Calculated properties

When barium orthovanadate in R-3m is calculated with PET-OMat-S (machine-learned potential), the volume is 16.7 Å³ per atom. When Ba3V2O8 (R-3m) is measured, the volume is 15.88 Å³/atom (diffraction).
We ran MACE-MPA-0+D3(BJ) (machine-learned potential) on SrSn3Ti4O12 in Amm2 and found that its volume is 13.8 Å³ per atom.
When C3 I3 N3 in R-3c is calculated with rVV10, the volume is 21.4 Å³ per atom.
When Al1 Ba1 Ga6 In1 Sr1 in Imm2 (+2% biaxial strain in the (010) plane, other dimensions held) is calculated with PET-MAD-S 1.6 (machine-learned potential), the elastic strain energy is 6.641 meV/atom and the ⟨σ∥⟩ (tension positive) is 2.202 GPa.
When Mg3Sn3Se2Te4 in C2/m (+2% uniaxial strain along [001]) is calculated with DFT (PBEsol), the elastic strain energy is 1.647 meV/atom and the applied uniaxial stress (σ > 0 for tension) is 0.972 GPa.
We ran HSE06+D3(BJ) on C5H5Cl3Ti in P21/m and found that its theoretical minimum direct energy gap is 3.828 eV.
When Ge3Cl4Br2 in P-3m1 is calculated with DFT-LDA, the theoretical minimum direct energy gap is 2.300 eV.
When H2 K1 O6 Rb1 S2 in P1 (+1.5% uniaxial strain along [001]) is calculated with r2SCAN meta-GGA, the elastic strain energy is 0.097 meV/atom and the applied uniaxial stress (σ > 0 for tension) is 0.388 GPa.